According to r2SCANh, Na$_2$MgS$_2$ (space group Ibam) has a theoretical band gap of 4.0 eV.

According to r2SCAN, MnFeCoGe (space group F-43m) has a theoretical band gap of 0.0 eV. Measurements on it find a band gap of 0 eV (metallic, no gap).

At the r2SCAN+rVV10 level, MgSn$_3$Te$_4$ (space group Pm-3m) shows a theoretical band gap of 0.0 eV.

At the r2SCAN level, CoSbP$_2$ (space group Immm) (NM calculation) shows a theoretical band gap of 0.0 eV.